Co-Ag-Cu compound Co4AgCu (Amm2) by hybrid DFT (HSE06) -> magnetic moment 1.33 Bohr magnetons per atom
In-Pd-Au-Sn compound In2PdAu3Sn3 (P3m1) by rev-vdW-DF2 (remark: doubtful: it includes the strain energy of another functional's geometry) -> formation energy per atom -0.12 eV atom⁻¹
barium lanthanum yttrium carbide Ba8LaYC10 (P4) by MACE-MPA-0 (machine-learned potential) (remark: doubtful: it relaxed to a cell whose proportions differ from the given one's by over 8%) -> formation energy per atom 1.09 eV atom⁻¹
niobium zirconium tin oxide NbZr3SnO10 (R3m) by DFT (PBEsol) -> formation energy per atom -2.93 eV atom⁻¹
BiN2F5 (Immm), -1.5% (100) biaxial strain by HSE06+D3 -> lattice constant a 4.276 angstrom, lattice parameter b 7.518 angstrom, lattice parameter c 8.889 angstrom, density 3.858 g/cc, average nearest-neighbor distance 1.765 angstrom, minimum first-shell distance around Bi 1.956 angstrom
face-centered tetragonal In, +3% uniaxial deformation along [001], cell otherwise fixed by TM -> electronic density of states near the Fermi level (within about 0.2 eV) 0.417 states/eV per atom, average electron speed at the Fermi level 16.00 10⁵ m/s
CsAs4N3O6 (P6/mmm) by rev-vdW-DF2 (remark: without LO-TO splitting) -> ω_max(Γ) 2113 cm-1
La2NiZrO6 (R-3), on the lattice of La2NiTiO6 by hybrid DFT (HSE06) -> average nearest-neighbor distance 2.065 angstrom, average nearest-neighbor distance at the 6-coordinate Zr site 2.028 angstrom
Ta-W-Al compound Ta6W5Al (Immm) by MACE-MPA-0 (machine-learned potential) (remark: without LO-TO splitting) -> ω_max(Γ) 271 cm-1
PdNi5Te6Se2 (R3m), +2% (0001) biaxial strain by SevenNet-0 (machine-learned potential) -> cell volume per atom 21.8 Å^3/atom
TiFe2Sn (P4/mmm) by RPA@PBEsol (remark: doubtful: it includes the strain energy of another functional's geometry) -> formation energy per atom -0.17 eV atom⁻¹
Ti8SiC3 (R-3m) by DFT (PBEsol) -> cell volume per atom 14.4 Å^3/atom
copper silver chromium oxide CuAgCrO4 (I-4) by hybrid DFT (HSE06) -> electron effective mass m* 0.91 m_e
Ta-Mo-W-Al compound TaMo2W3Al2 (C2) by DFT (r2SCAN) -> formation energy per atom -0.18 eV atom⁻¹
tantalum vanadium nitride Ta5V3N6 (C2/m) by PET-OMat-S (machine-learned potential) (remark: without LO-TO splitting) -> ω_max(Γ) 653 cm-1
Ni-Ag-Pd-In compound NiAgPd2In2 (P3m1), +1% (11-20) biaxial strain by HISS -> electronic density of states near the Fermi level (within about 0.2 eV) 0.302 states/eV per atom, strain energy Es 1.459 meV/atom, average in-plane stress (tensile positive) 1.604 GPa
Ti4N2O5 (I4cm) by r2SCAN+D3(BJ)-ATM -> reciprocal of the direction-averaged inverse hole effective mass 0.777 m_e
zinc vanadium oxide ZnV2O6 (C2), uniaxial [100] strain of -1% by DFT (PBEsol) -> calculated band gap 2.51 eV; vs experimental value: ZnV2O6 (C2): optical gap 2.09 eV (from a Tauc plot for an indirect gap, at an unstated temperature, by diffuse reflectance, on a powder)
C (C2/m), +1% uniaxial deformation along [100], cell otherwise fixed by mBJ -> electron effective mass m* 0.46 m_e; vs experimental value: unstrained C (diamond, Fd-3m): electron mass 0.386 m_e (single crystal, conductivity, time-resolved cyclotron resonance)
In4GaP4As (R3m) by PET-MAD-S 1.6 (machine-learned potential) -> bulk modulus B0 65 GPa
titanium scandium nitride Ti2ScN (R-3m), in the Ti2GaN lattice by N12 -> calculated band gap 0.00 eV
ordered Ta0.5Nb0.5W3 (P4/mmm) by DFT (r2SCAN) -> lattice constant a 4.527 angstrom, lattice parameter c 6.385 angstrom, density 17.47 g/cc, average nearest-neighbor distance 2.769 angstrom, minimum first-shell distance around W 2.768 angstrom, longest W–neighbour distance in the first coordination sphere 2.771 angstrom
Rh-Co-In-Al compound RhCoInAl (F-43m) by vdW-DF3-opt1 -> lowest optical phonon frequency at Γ (imaginary shown as negative) 166.2 cm-1
CsRhS2 (R3m) by DFT (PBEsol) -> calculated lowest direct bandgap 1.254 eV
Sr2FeMoSe6 (Fm-3m) by DFT (PBEsol) (remark: doubtful) -> largest on-site spin moment 2.886 μB
Hf3STe5 (P3m1) by HSE06+D3(BJ) -> electronic density of states near the Fermi level (within about 0.2 eV) 0.137 states/eV per atom
In-Sn-Bi compound InSnBi (P-43m) by DFT (r2SCAN) (remark: doubtful) -> electronic density of states near the Fermi level (within about 0.4 eV) 0.547 states/eV per atom
La2As4O8BrCl (I4/mmm), on the lattice of La2Sb4O8BrCl by LAK -> calculated lowest direct bandgap 0.802 eV
copper mercury titanium sulfide Cu2HgTiS4 (I-42m), uniaxial [100] strain of +1.5% by DFT (r2SCAN) -> strain energy Es 0.512 meV/atom, σ_uniaxial (tensile > 0) 0.585 GPa
V-W-Cr compound VWCr4 (Pmma) by DFT (r2SCAN) -> electronic density of states near the Fermi level (within about 0.4 eV) 1.201 states/eV per atom
Zr-Ni-Ga compound Zr2NiGa3 (R-3m), in the Zr2AuGa3 lattice by PBEsol+DMFT -> largest long-lived d-shell local moment in the paramagnetic state 0.164 μB, largest instantaneous d-shell magnetic moment 1.044 μB, ratio of the quasiparticle effective mass to the band mass 1.151
In3GaAs3Bi (P4/mmm) by r2SCAN+rVV10 -> electronic density of states near the Fermi level (within about 0.2 eV) 0.503 states/eV per atom